Q: What does DFT (r2SCAN) give for the (11-2) surface of Fe5CoN6 (No. 5)?
A: The surface energy per unit area is 1.4 J/m².

Task: estimate the r2SCAN+rVV10 result for RuLa3SbSiO2Cl (No. 129).
Answer: K_0 83 GPa

Q: What does DFT (r2SCAN) give for B13C3N12 (No. 164)?
A: The modulus of rigidity (G) is 89 GPa and the E is 218 GPa.

Task: estimate the DFT (r2SCAN) result for Cu24Ge7Sb (No. 44).
Answer: modulus of rigidity (G) 49 GPa and E 131 GPa

Task: estimate the DFT (r2SCAN) result for the (10-10) surface of NiNb5Ge3 (No. 193).
Answer: E_vac − E_F 4.6 eV

Q: What does DFT-PBEsol give for PbIr (No. 194)?
A: The volume is 21 Å³ per atom.
In the lab, it shows a volume of 19.21 Å³/atom (diffraction).

Task: estimate the r2SCAN+rVV10 result for WCrO6 (No. 14).
Answer: density 5.21 g/cm3, decomposition energy (negative if stable) 57 meV per atom and atomization energy per atom 5.61 eV/atom

Q: What does DFT (r2SCAN) give for silver(II) sulfate (AgSO4) (No. 11)?
A: The largest local moment is 0.41 μ_B, the saturation magnetization is 0.00 T and the energy by which FM order is favored over the best competing order is -57 meV per magnetic atom.

Task: estimate the r2SCAN+U result for Zr7Ni2O16 (No. 141).
Answer: magnetization M 0.0 Bohr magnetons per atom

Task: estimate the DFT (r2SCAN) result for In2V2N (No. 166) (without spin polarization).
Answer: formation enthalpy -0.5 eV/atom

Task: estimate the DFT (r2SCAN) result for Ca2Ir2Al (C2/c).
Answer: magnetization M 0.0 Bohr magnetons per atom

Task: estimate the DFT (r2SCAN) result for HfAlF7 (No. 62).
Answer: calculated min. direct gap 7.37 eV

Q: What does r2SCAN+rVV10 give for Y3DyS6 (No. 11)?
A: The formation enthalpy is -2.4 eV/atom.

Q: What does r2SCAN+rVV10 give for GaMg6LiTe8 (No. 216)?
A: The volume is 32 Å³ per atom.

Q: What does DFT (r2SCAN) give for MgB (No. 194)?
A: The density is 2.00 g/cm3, the decomposition energy (negative if stable) is 306 meV per atom, the atomization energy per atom is 3.78 eV/atom and the density of states at the Fermi energy is 0.22 per eV per atom.

Task: estimate the hybrid DFT (HSE06) result for calcium sulfite (CaSO3) (No. 147).
Answer: calculated band gap E_g 4.3 eV

Task: estimate the DFT (r2SCAN) result for AlNi6V3 (No. 11).
Answer: volume 11 Å³ per atom

Task: estimate the DFT (r2SCAN) result for magnesium metasilicate ilmenite.
Answer: calculated band gap E_g 7.1 eV
As measured, MgSiO3 (enstatite, Pbca) has a band gap of 8.8 eV (300 K, normal-incidence specular reflectance).

Q: What does DFT (r2SCAN) give for dimolybdenum boride (Mo2B) (No. 194)?
A: The magnetization M is 0.0 Bohr magnetons per atom.

Task: estimate the r2SCAN+rVV10 result for Pd2Lu3 (No. 139).
Answer: density 11.21 g/cm3, atomization energy per atom 5.25 eV/atom and density of states at the Fermi energy 0.748 per eV per atom

Task: estimate the r2SCAN+rVV10 result for the (11-20) surface of LiSr2AsSe (P63/mmc).
Answer: surface energy per unit area 0.8 J/m²

Task: estimate the DFT (r2SCAN) result for a neutral Ta vacancy in β-Li3TaO4 (C2/c).
Answer: change in total cell magnetization due to one vacancy 1 μ_B

Q: What does DFT (r2SCAN) give for Al5Ru12Zr9Rb2Sb2 (No. 115)?
A: The volume is 19 Å³ per atom.

Task: estimate the DFT (r2SCAN) result for SnWV (No. 129).
Answer: formation enthalpy 0.1 eV/atom